Calculated properties

When unstrained La3AgGeS7 (hexagonal, P63) is measured, a = 10.423 Å and the density is 4.966 g/cm³ (X-ray density).
Task: estimate the r2SCAN meta-GGA result for La3AgGeS7 (P63, hexagonal) (under biaxial strain of +1% in the (0001) plane).
Answer: length of lattice vector a 10.59 Å, unit-cell edge length c 5.825 Å, crystal density 4.819 g/cm^3, mean nearest-neighbour distance 2.475 Å, minimum distance from Ag to its nearest neighbors 2.456 Å and longest center-to-vertex distance in the Ag coordination polyhedron 2.456 Å

Q: What does DFT-LDA give for SnSiO4 (C2, monoclinic) (under biaxial strain of +3% in the (010) plane)?
A: The V/N is 18.0 A^3/atom.

Q: What does optB86b-vdW give for yttrium scandium gallium nitride (Y2Sc5GaN8) (C222, orthorhombic)?
A: The direction-averaged hole mass mh (harmonic mean) is 0.344 m₀.

Q: What does DFT (PBE) give for CsH2SbO4 (P21, monoclinic) ((001) plane strained biaxially by -2.25%, remaining dimensions unchanged)?
A: The mean nearest-neighbour distance is 1.511 Å, the minimum distance from Sb to its nearest neighbors is 1.880 Å and the longest center-to-vertex distance in the Sb coordination polyhedron is 1.940 Å.

Task: estimate the DFT (PBE) result for the Li-Pb-In compound Li2PbIn (P4/mmm, tetragonal).
Answer: arithmetic mean of the Voigt and Reuss shear moduli 14.93 GPa, VRH Young's modulus 38.49 GPa, elastic stiffness c11 52.39 GPa, elastic stiffness c12 11.17 GPa, elastic stiffness c13 23.42 GPa and elastic stiffness c33 55.76 GPa

Q: What does SevenNet-l3i5 (machine-learned potential) give for cobalt nickel silicide (Co3Ni2Si10) (Immm, orthorhombic)?
A: The formation energy per atom is -0.46 eV/atom.

As measured, LaCu2 (P6/mmm) has a volume of 20.76 Å³/atom (diffraction).
Q: What does RPBE give for the La-Cu compound LaCu2 (P6/mmm, hexagonal)?
A: The V/N is 21.6 A^3/atom.

Q: What does DFT (PBE) give for Zn6STe5 (Cm, monoclinic) (under biaxial strain of -1% in the (010) plane)?
A: The strain energy per atom is 1.932 meV atom⁻¹ and the average in-plane normal stress (+ tensile, − compressive) is -0.925 GPa.

Q: What does DFT (PBE) give for europium palladium germanide (EuPd2Ge2) (P4/nmm, tetragonal) (under biaxial strain of +0.75% in the (110) plane)?
A: The length of lattice vector a is 4.360 Å, the unit-cell edge length c is 10.36 Å, the crystal density is 8.604 g/cm^3, the mean nearest-neighbour distance is 2.684 Å, the minimum distance from Eu to its nearest neighbors is 3.287 Å and the longest center-to-vertex distance in the Eu coordination polyhedron is 3.410 Å.

Task: estimate the DFT-LDA result for BN (P63/mmc) (-0.5% biaxial strain in the (0001) plane) (remark: doubtful).
Answer: direction-averaged hole mass mh (harmonic mean) 1.082 m₀

Task: estimate the DFT-LDA result for Ni6GaSn (P-6m2) (+1.2% biaxial strain in the (0001) plane) (remark: doubtful).
Answer: electronic DOS in a window of about ±0.2 eV centered on the Fermi energy 0.709 states/eV per atom

Task: estimate the DFT (PBEsol) result for InBAl2Sb4 (Pmm2).
Answer: electronic DOS in a window of about ±0.2 eV centered on the Fermi energy 0.037 states/eV per atom